Simulation summary

Cu3AgIn5 (I-4m2), +4.5% shear strain between [001] and [100] by BEEF-vdW → calculated VBM–CBM gap 0.00 eV
cristobalite-type GeO2 (P4_12_12), uniaxially strained by +2% along [100] by DD-RSH-CAM → calculated VBM–CBM gap 8.26 eV [experiment: unstrained GeO2 (rutile, P42/mnm): band gap = 4.68 eV (10 K, optical absorption)]
tetragonal CeBiTe (P4/nmm), (100) plane strained biaxially by -1.5% by HSE06 → calculated VBM–CBM gap 0.00 eV
tetragonal Ti2MnRh2AuGa2 (P-4m2), at the lattice parameters of Ti2MnRh2CuGa2 by HSE12+SOC → calculated VBM–CBM gap 0.00 eV
tetragonal CsCuBr2 (P4/nmm) by PBEsol+D3(BJ) → calculated VBM–CBM gap 1.29 eV
triclinic FeMn3Pd3 (P1) by PBEsol+DMFT → calculated VBM–CBM gap 0.00 eV
trigonal HfW2S8 (P-3m1) by r2SCAN+D3(BJ) → calculated VBM–CBM gap 1.05 eV
cubic Pd3In (Pm-3m), uniaxially strained by +1.6% along [111] by HSE03 → calculated VBM–CBM gap 0.00 eV
tetragonal Cs2BaSrTe2F2 (P4mm), under an applied pressure of 3 GPa by SCAN0 → calculated VBM–CBM gap 2.62 eV
rhombohedral InGa3Al3P7 (R3m) by HSE06 → calculated VBM–CBM gap 1.88 eV
monoclinic C20H14N2S6 (P2_1/c) by r2SCAN+D3(BJ)-ATM → calculated VBM–CBM gap 1.02 eV
rhombohedral As2S2Se (R3m), (0001) plane strained biaxially by +1%, remaining dimensions unchanged by r2SCAN+D3(BJ) → calculated VBM–CBM gap 0.79 eV [experiment: unstrained As2S2Se (amorphous): optical gap = 1.79 eV (298 K, photon energy where absorption coefficient is about 8 cm-1, optical transmission)]
orthorhombic Cs3KRb2O6 (Imm2), (001) plane strained biaxially by +2.4%, remaining dimensions unchanged by PBEsol → calculated VBM–CBM gap 1.67 eV
orthorhombic MgZn3SeTe3 (Amm2) by r2SCAN+D4 → calculated VBM–CBM gap 1.15 eV
hexagonal AlB5N5As (P-6m2) by MGGAC (remark: doubtful: so small a gap may close between the k-points) → calculated VBM–CBM gap 0.09 eV
tetragonal Pt2CuAl4 (I4/mmm), at the lattice parameters of Co2CuAl4 by r2SCAN+rVV10 → calculated VBM–CBM gap 0.00 eV
monoclinic C26H8F4N4S2 (P2_1/c), under an applied pressure of 1 GPa by HSE06+D3 → calculated VBM–CBM gap 0.78 eV
Ba2HgAs2 (Cmc21) by evGW@r2SCAN → calculated VBM–CBM gap 0.50 eV
trigonal Li14P2N6O3 (P-3), (0001) plane strained biaxially by +1.2% by HSE06@PBE → calculated VBM–CBM gap 5.06 eV
trigonal LiVTe2 (P3m1) by r2SCAN → calculated VBM–CBM gap 0.00 eV
Ga5Bi2AsSb2 (I-4m2) by PBEsol → calculated VBM–CBM gap 0.00 eV
AgC4P3 (Ima2) by HSE06+D3(BJ) (remark: doubtful) → calculated VBM–CBM gap 0.42 eV
YBiO4 (I41/amd), -0.8% biaxial strain in the (001) plane by r2SCAN-L → calculated VBM–CBM gap 1.11 eV
monoclinic Ba2GeO4 (P2_1/c) by HSE06 → calculated VBM–CBM gap 5.82 eV
hexagonal TiMoS2Te2 (P-6m2), (0001) plane strained biaxially by +1.5% by rev-vdW-DF2 → calculated VBM–CBM gap 0.00 eV
orthorhombic BaGa2B2O7 (Cmcm) by HSE06 → calculated VBM–CBM gap 6.01 eV
Fe3Au5CoNi (Pm) by r2SCAN → calculated VBM–CBM gap 0.00 eV
monoclinic Ag2HgSiSSe3 (Cm) by PBEsol → calculated VBM–CBM gap 0.16 eV
monoclinic Mg2HgZnTe4 (Cm) by r2SCAN → calculated VBM–CBM gap 1.35 eV
In2TeSe (P-3m1) by GW (G0W0 from r2SCAN) → calculated VBM–CBM gap 1.04 eV
rhombohedral ScAuS2 (R-3m) by HISS → calculated VBM–CBM gap 2.39 eV
tetragonal CaPt2ZnSi (P4/nmm) by HSE06 → calculated VBM–CBM gap 0.00 eV